DFT results

## K2TaBiS6 (P4/mmm)
SevenNet-0 (machine-learned potential) results
remark: without LO-TO splitting
highest zone-center phonon: 376 cm-1

## AlGaInP3 (P3m1), +1% (10-10) biaxial strain
LAK results
calculated band gap: 1.9 eV

## CrO7Si2Y (Cmme)
r²SCAN results
magnetic moment: 0.3 μB/atom

## AlO4ScZn (R3m), -3% (0001) biaxial strain
rigid-ion Morse (force field) results
volume: 10 Å³/atom

## KO3Cl (R3m), on the lattice of KO3Br
GGA-PBE results
remark: doubtful; without LO-TO splitting
highest zone-center phonon: 874 cm-1
experimental value: unstrained KO3Cl (P21/m): highest zone-centre phonon 982 cm⁻¹ (Raman)

## TlTaO4 (Cmc21), +1.6% biaxial strain in the (001) plane
MACE-MPA-0 (machine-learned potential) results
energy relative to the unstrained cell: 5.095 meV/atom
mean in-plane stress, positive in tension: 3.530 GPa

## Zr6TiGeO16 (C2), -1.2% biaxial strain in the (001) plane
GGA-PBE results
volume: 11 Å³/atom

## KLiMn3O6 (C2), at 4 GPa
GGA-PBEsol results
remark: doubtful
hole mass (harmonic mean over directions): 7.274 m_e